{"compound": "γ-Mg2SiO4", "system": "+2% uniaxial deformation along [001]", "method": "DFT-PBEsol", "cell volume per atom [Å³/atom]": 10, "expt.": "unstrained Mg2SiO4 (Fd-3m): volume 9.36 Å³/atom (diffraction)"}
{"compound": "La5Sn3", "space_group": "P6_3/mcm, hexagonal", "method": "MACE-MPA-0 (machine-learned potential)", "cell volume per atom [Å³/atom]": 34}
{"compound": "Ge5C", "space_group": "I-4m2, tetragonal", "method": "DFT (LDA)", "cell volume per atom [Å³/atom]": 18}
{"compound": "Ag4BaN2", "space_group": "I41/amd", "method": "PET-MAD-S 1.6 (machine-learned potential)", "cell volume per atom [Å³/atom]": 19}
{"compound": "ZrP2", "space_group": "P6/mmm", "method": "DFT (LDA)", "cell volume per atom [Å³/atom]": 16, "expt.": "ZrP2 (Pnma): volume 16.69 Å³/atom (diffraction)"}
{"compound": "CuAlO2", "space_group": "I-42d, tetragonal", "method": "SevenNet-0 (machine-learned potential)", "cell volume per atom [Å³/atom]": 11, "expt.": "CuAlO2 (R-3m): volume 10.04 Å³/atom (diffraction)"}
{"compound": "SbFeO3", "space_group": "P4mm", "method": "PET-OMat-S (machine-learned potential)", "remark": "not the ground state", "cell volume per atom [Å³/atom]": 13}
{"compound": "Pt3IrAl4", "space_group": "R3, rhombohedral", "system": "+2% uniaxial deformation along [0001]", "method": "r2SCAN+rVV10", "cell volume per atom [Å³/atom]": 14}
{"compound": "MgSiN2", "space_group": "R3m, rhombohedral", "method": "PBE+D3", "cell volume per atom [Å³/atom]": 11}
{"compound": "In2GaAs3", "space_group": "P3m1, trigonal", "method": "DFT-PBEsol", "cell volume per atom [Å³/atom]": 26}
{"compound": "wurtzite CdTe", "method": "Stillinger-Weber (force field)", "cell volume per atom [Å³/atom]": 34, "expt.": "CdTe (F-43m): volume 34.01 Å³/atom (diffraction)"}
{"compound": "HfTiPtSe6", "space_group": "P3m1, trigonal", "system": "+3% (0001) biaxial strain", "method": "PBE+D3(BJ)", "cell volume per atom [Å³/atom]": 23}
{"compound": "SbB2N3", "space_group": "Cm", "method": "DFT-PBE", "cell volume per atom [Å³/atom]": 15}
{"compound": "MnCoSb4", "space_group": "P2/m", "method": "PET-OMat-S (machine-learned potential)", "cell volume per atom [Å³/atom]": 21}
{"compound": "TaW7", "space_group": "C2/m, monoclinic", "system": "-2.25% (001) biaxial strain", "method": "GFN1-xTB (tight binding)", "cell volume per atom [Å³/atom]": 16}
{"compound": "TiVWGe6", "space_group": "P2, monoclinic", "system": "+1.2% uniaxial deformation along [010]", "method": "DFT-PBE", "cell volume per atom [Å³/atom]": 16}